Calculated properties

formula, symmetry, case, functional, remark, result, measured
triclinic C9H8INO2S, P-1, at 6 GPa, rVV10, doubtful: the cell isn't fully relaxed, "calculated direct gap Eg,dir 2.469 eV", -
MoO3-II, -, -, DFT-HSE06, -, "calculated direct gap Eg,dir 4.135 eV; 50th-percentile optical transition energy 7.120 eV", "MoO3 (orthorhombic alpha-MoO3, Pnma): smallest direct gap 3.2 eV (nanostructure, diffuse reflectance spectroscopy)"
triclinic ordered NbMo0.5W0.5S3Se, P1, -2% biaxial strain in the (001) plane, HSE06+D3(BJ), doubtful, "calculated direct gap Eg,dir 0.413 eV", -
monoclinic ordered Na2Al0.5Ga0.5F5, C2/m, +3.6% shear strain between [100] and [010], CAM-B3LYP, -, "calculated direct gap Eg,dir 11.41 eV; 50th-percentile optical transition energy 21.77 eV", -